Simulation summary

Task: estimate the PBE result for orthorhombic K4AgCl5 in Immm, no. 71.
Answer: theoretical Eg^dir 2.891 eV

Task: estimate the PBEsol result for Ge2ZrTiO6 in I4mm.
Answer: lowest Γ-point phonon frequency excluding acoustic modes (imaginary reported as negative) -186.0 cm-1

Task: estimate the PBE+D3(BJ) result for Nb3MoS8 in Cm (+2.4% biaxial strain in the (100) plane).
Answer: theoretical VBM–CBM gap 0.00 eV

In the lab, unstrained K6Si2O7 (P21/c) shows a volume of 17.05 Å³/atom (diffraction).
Task: estimate the r2SCAN result for K6Si2O7 in P21/c (+1.5% biaxial strain in the (100) plane).
Answer: mean atomic volume 17.3 A^3/atom

Q: What does GW (G₀W₀@PBE) give for rhombohedral Zr2PtNiSn2 in R3m, no. 160 (+3% [1-100] uniaxial strain)?
A: The theoretical VBM–CBM gap is 0.86 eV.

Experiment gives Mn3AlC (cubic perovskite, Pm-3m) at ambient pressure a saturation moment per atom of 0.75 μB.
Q: What does PBEsol give for Mn3AlC in Pm-3m (at 10 GPa)?
A: The magnetic moment is 0.73 μ_B/atom.

Q: What does PET-OMat-S (machine-learned potential) give for monoclinic Al2PAs in Cm, no. 8?
A: The G_VRH is 42.41 GPa, the Young's modulus E in the Hill approximation is 106.8 GPa, the νH is 0.259, the empirically predicted hardness HV is 6.404 GPa, the longitudinal wave speed cL in a polycrystal is 6.597 km/s and the transverse sound velocity vt of the polycrystalline aggregate is 3.762 km/s.

Task: estimate the MACE-MPA-0 (machine-learned potential) result for monoclinic Mg2HfSiO6 in Cc, no. 9.
Answer: G_VRH 49.75 GPa, Young's modulus E in the Hill approximation 128.1 GPa, νH 0.287, longitudinal wave speed cL in a polycrystal 5.769 km/s, transverse sound velocity vt of the polycrystalline aggregate 3.151 km/s and Debye temperature from elastic constants 461.7 K